As2STe2 (space group No. 160)
functional: PET-OMAD-S+D3(BJ) (machine-learned potential)
remark: without LO-TO splitting
top optical phonon: 226 cm⁻¹

CdNaO2 (space group No. 123)
functional: SevenNet-0 (machine-learned potential)
remark: without LO-TO splitting
top optical phonon: 348 cm⁻¹

HfZrS3Se (space group No. 156), +2% [0001] uniaxial strain
functional: r2SCAN+rVV10
remark: without LO-TO splitting
top optical phonon: 335 cm⁻¹

ordered In0.5Ga0.5S (space group No. 187)
functional: PBE+D3(BJ)
remark: without LO-TO splitting
top optical phonon: 333 cm⁻¹

anti-NiAs-type NbN, ε_biax = +1% in the (0001) plane
functional: PBEsol
remark: without LO-TO splitting
top optical phonon: 653 cm⁻¹

ZrSnS4 (space group No. 74)
functional: PBE
remark: without LO-TO splitting
top optical phonon: 315 cm⁻¹

ordered Sc0.5Ga0.5N (space group No. 123), cell parameters taken from ScAlN2
functional: PBEsol
remark: without LO-TO splitting
top optical phonon: 606 cm⁻¹

hcp Ru (space group No. 194), biaxially strained by -2.4% in the (10-10) plane, cell otherwise fixed
functional: PET-OMat-S (machine-learned potential)
remark: without LO-TO splitting
top optical phonon: 294 cm⁻¹

VSi3C4 (space group P3m1)
functional: PET-OMat-S (machine-learned potential)
remark: without LO-TO splitting
top optical phonon: 834 cm⁻¹

PdNiSi2 (space group No. 99), P = 4.5 GPa
functional: PET-MAD-S 1.6 (machine-learned potential)
remark: without LO-TO splitting
top optical phonon: 411 cm⁻¹

wurtzite GaN (space group P63mc)
functional: PBEsol
remark: without LO-TO splitting
top optical phonon: 679 cm⁻¹
expt.: highest zone-centre phonon 692 cm⁻¹ (300 K, inelastic x-ray scattering)

antifluorite Mg2Sn (space group No. 225), under +1.5% shear between [001] and [110]
functional: PBE
remark: without LO-TO splitting
top optical phonon: 210 cm⁻¹
expt.: unstrained Mg2Sn (antifluorite, Fm-3m): highest zone-centre phonon 221 cm⁻¹ (ceramic, 300 K, Raman spectroscopy)

CsCu3S2 (space group No. 164), -4.5% [1-100] uniaxial strain
functional: PBE
remark: without LO-TO splitting
top optical phonon: 417 cm⁻¹

GaAlAsSb (space group P3m1)
functional: LDA
remark: without LO-TO splitting
top optical phonon: 361 cm⁻¹

CsCl-type CaHg
functional: PBEsol
remark: without LO-TO splitting
top optical phonon: 134 cm⁻¹

wurtzite ZnS (space group P63mc), -1% uniaxial strain along [11-20]
functional: PBEsol
remark: without LO-TO splitting
top optical phonon: 338 cm⁻¹
expt.: unstrained ZnS (F-43m): highest zone-centre phonon 276.9 cm⁻¹ (inelastic neutron scattering at room temperature)

MnFe3 (space group No. 123)
functional: PBEsol
remark: without LO-TO splitting
top optical phonon: 296 cm⁻¹

Ti4Co7Ge3Si3 (space group No. 160)
functional: PET-OMat-S (machine-learned potential)
remark: without LO-TO splitting
top optical phonon: 414 cm⁻¹

ScZnAlO4 (space group No. 160), ε_biax = -2% in the (0001) plane
functional: MACE-MPA-0 (machine-learned potential)
remark: without LO-TO splitting
top optical phonon: 660 cm⁻¹

wurtzite ZnTe (space group No. 186)
functional: PET-MAD-S 1.6+D3(BJ) (machine-learned potential)
remark: without LO-TO splitting
top optical phonon: 186 cm⁻¹
expt.: ZnTe (zinc blende, F-43m): highest zone-centre phonon 177 cm⁻¹ (single crystal, 300 K, off-resonance Raman)

Bi2S3, nanosheet
functional: PBE
remark: without LO-TO splitting
top optical phonon: 257 cm⁻¹

InBNAs (space group No. 156)
functional: MACE-MPA-0 (machine-learned potential)
remark: without LO-TO splitting
top optical phonon: 559 cm⁻¹

ordered ZnS0.5Se0.5 (space group No. 115)
functional: PBE
remark: without LO-TO splitting
top optical phonon: 270 cm⁻¹

La2TiFeO6 (space group P4/mmm)
functional: PET-OMat-S (machine-learned potential)
remark: without LO-TO splitting
top optical phonon: 665 cm⁻¹